When BiFeO3 (R3c) is measured, the ordered moment is 3.9 μB (for Fe, give or take 0.2, including the spin that spreads onto neighbouring oxygen, at 5 K, by inelastic neutron scattering, on a single crystal). r2SCAN meta-GGA gives BFO (BiFeO₃) in R3c (+2% biaxial strain in the (10-10) plane, other dimensions held) a density of states within about 0.2 eV of the Fermi level of 0.323 states/eV per atom, a spin polarisation near the Fermi level of -34.34 % and a largest spin moment on one atom of 3.673 μB.
DFT (PBEsol) predicts that InBSb₂ in P3m1 has a density of states within about 0.2 eV of the Fermi level of 0.246 states/eV per atom and a mean Fermi velocity of 5.041 10⁵ m/s.